Simulation summary

compound & space group & system & observed & functional & remark & result \\
\hline
monoclinic FeCoNiB$_3$ & Cm, No. 8 & - & - & r2SCAN & - & near-Fermi-level density of states (DOS, window half-width ≈ 0.4 eV) 0.398 states/eV per atom; spin polarisation near the Fermi level -6.04 %; largest single-site spin moment (m$_{max}$) 1.645 μ_B \\
orthorhombic InGa$_4$AlP$_6$ & Pmm2, No. 25 & - & - & DD-r2SCANH & - & calculated maximum gap around the Fermi energy 2.331 eV; calculated energy gap between occupied and unoccupied states 2.331 eV \\
rhombohedral cadmium hafnate & R$\bar{3}$, No. 148 & - & - & DSH & - & E$_{onset}$ (α = 10 μm⁻¹) 6.174 eV; power reflection coefficient at 589 nm 9.971 %; index of refraction at 589 nm 1.923; absorption index k at 589 nm 0.000; index of refraction at 193 nm 2.368; absorption index k at 193 nm 0.199 \\
monoclinic Ti$_3$SiO$_8$ & Pm, No. 6 & - & - & r2SCAN & - & calculated maximum gap around the Fermi energy 3.067 eV; calculated energy gap between occupied and unoccupied states 3.067 eV \\
Al4CO4 & Cmc21 & Ge substituting for C, 1 in 6 & - & LDA & doubtful: it includes the strain energy of another functional's geometry & substitution energy 2.58 eV \\
hexagonal Ti$_6$Al$_2$P & P$\bar{6}$2m, No. 189 & - & - & r2SCAN & - & near-Fermi-level density of states (DOS, window half-width ≈ 0.4 eV) 0.825 states/eV per atom \\
fergusonite lanthanum niobate & - & - & band gap = 4.35 eV (monoclinic fergusonite, powder, UV-vis diffuse reflectance) & BEEF-vdW & - & calculated maximum gap around the Fermi energy 3.841 eV; calculated energy gap between occupied and unoccupied states 3.841 eV \\
rhombohedral Ir$_3$Al$_4$ & R$\bar{3}$m, No. 166 & neutral vacancy on the aluminum sublattice (V$_{\mathrm{Al}}$) (11-fold site), cell size N$_{atoms}$ = 28 & - & HSE06 & - & near-Fermi-level density of states (DOS, window half-width ≈ 0.4 eV) 0.323 states/eV per atom \\
CuAgSn2Zn2Mn2Se8 & C2 & - & - & HSE06 & - & E$_f$ -0.59 eV/atom \\
DyS & Fm-3m & (110) surface, 3.9 Å film & - & r2SCAN+SOC & not the ground state; doubtful: it includes the strain energy of another functional's geometry & surface energy σ 1.07 J m⁻² \\
orthorhombic Sc$_5$Ge$_2$Te$_2$ & Cmce, No. 64 & neutral vacancy on the tellurium sublattice (V$_{\mathrm{Te}}$), cell size N$_{atoms}$ = 36 & - & HSE06 & - & near-Fermi-level density of states (DOS, window half-width ≈ 0.4 eV) 0.690 states/eV per atom \\
orthorhombic NbIr & Pmma, No. 51 & - & - & LDA & - & near-Fermi-level density of states (DOS, window half-width ≈ 0.4 eV) 0.866 states/eV per atom \\
monoclinic In$_7$GaTe$_8$ & C2, No. 5 & - & - & PBEsol & - & lattice parameter a 10.86 Å; lattice parameter b 8.314 Å; cell parameter along the c axis 10.86 Å \\
tetragonal Y$_{12}$In$_3$Al & P4/mmm, No. 123 & neutral indium on the yttrium site (In$_{\mathrm{Y}}$) (site 5 of 5), supercell size: 32 atoms, reference: pure elements & - & r2SCAN+D3(BJ) & - & defect formation energy -0.83 eV \\
orthorhombic MoPt$_2$ & Immm, No. 71 & (100) surface, t$_{film}$ = 8.2 Å & - & HSE06 & doubtful: it includes the strain energy of another functional's geometry & surface energy σ 2.59 J m⁻² \\
orthorhombic tellurium dioxide & P2$_1$2$_1$2$_1$, No. 19 & nickel on the tellurium site (Ni$_{\mathrm{Te}}$), Ni doping level: 12.5% & - & PBEsol+U & - & M$_{tot}$ per cell 2 μ_B; largest single-site spin moment (m$_{max}$) 1.801 μ_B \\
tetragonal cerium disilicide & I4$_1$/amd, No. 141 & aluminum on the silicon site (Al$_{\mathrm{Si}}$), sublattice concentration 1/20 & - & HSE06 & doubtful: it includes the strain energy of another functional's geometry & substitution energy 0.09 eV \\
Ti$_4$C$_3$Ge MAX phase & - & - & - & HISS & - & near-Fermi-level density of states (DOS, window half-width ≈ 0.4 eV) 0.221 states/eV per atom \\
orthorhombic CrCo$_7$Rh & Imm2, No. 44 & - & - & PBEsol & doubtful & volume per atom 10.7 Å^3/atom \\
orthorhombic CaThBr$_6$ & Pmma, No. 51 & isolated sheet, number of layers: 2 & - & HSE06+D3(BJ) & doubtful: the cell may not be fully relaxed & conduction band minimum below the vacuum level 3.92 eV \\
tetragonal FrCdP & P4/nmm, No. 129 & (101) surface, t$_{film}$ = 8.0 Å & - & r2SCAN & - & calculated smallest valence-to-conduction band gap at the same k-point 0.526 eV \\
trigonal CdZn$_2$Se$_2$Te & P3m1, No. 156 & (11$\bar{2}$0) surface, t$_{film}$ = 6.3 Å & - & rev-vdW-DF2 & - & conduction band minimum below the vacuum level 3.90 eV \\
monoclinic indium niobate & C2/m, No. 12 & (001) surface, t$_{film}$ = 13.3 Å & - & r2SCAN+rVV10 & - & valence band maximum below the vacuum level 8.60 eV \\
rhombohedral La$_2$Rh & R$\bar{3}$m, No. 166 & (11$\bar{2}$0) surface, t$_{film}$ = 8.5 Å & - & r2SCAN & - & near-Fermi-level density of states (DOS, window half-width ≈ 0.2 eV) 1.073 states/eV per atom \\
YNbO4 & P2/c & (010) surface, 10.8 Å film & - & HSE06 & - & conduction band minimum below the vacuum level 3.26 eV \\
NpPt & Cmcm & (010) surface, 10.3 Å film & - & r2SCAN & doubtful: the cells may be in different spin or electronic states, so their differences needn't come from the stated change & net magnetization 2.08 Bohr magnetons per atom \\
triclinic AgAuCdO$_4$ & P$\bar{1}$, No. 2 & - & - & HSE06 & - & volume per atom 12.6 Å^3/atom \\
monoclinic Bi$_4$S$_3$Te$_3$ & Cm, No. 8 & - & - & rev-vdW-DF2 & - & lattice parameter a 7.303 Å; lattice parameter b 4.216 Å; cell parameter along the c axis 19.72 Å; ρ 7.248 g/cc; mean nearest-neighbour distance 2.969 Å; mean interatomic distance between sulfur and its 3 nearest neighbouring atoms 2.926 Å \\
monoclinic In$_4$Ga$_2$As$_3$Sb$_3$ & Pm, No. 6 & - & - & HSE06 & - & near-Fermi-level density of states (DOS, window half-width ≈ 0.4 eV) 0.039 states/eV per atom \\
monoclinic PdCu$_3$Au & Cm, No. 8 & - & - & LDA & doubtful: it includes the strain energy of another functional's geometry & E$_f$ -0.06 eV/atom \\
triclinic bismuth monobromide & P$\bar{1}$, No. 2 & tin on the bismuth site (Sn$_{\mathrm{Bi}}$) (site 1 of 4), sublattice concentration 1/16 & - & rVV10 & - & M$_{tot}$ per cell 1 μ_B; largest single-site spin moment (m$_{max}$) 0.224 μ_B \\
orthorhombic InAlAsSb & Pmmn, No. 59 & (100) surface, t$_{film}$ = 22.5 Å & - & PBEsol & - & surface energy σ 0.43 J m⁻² \\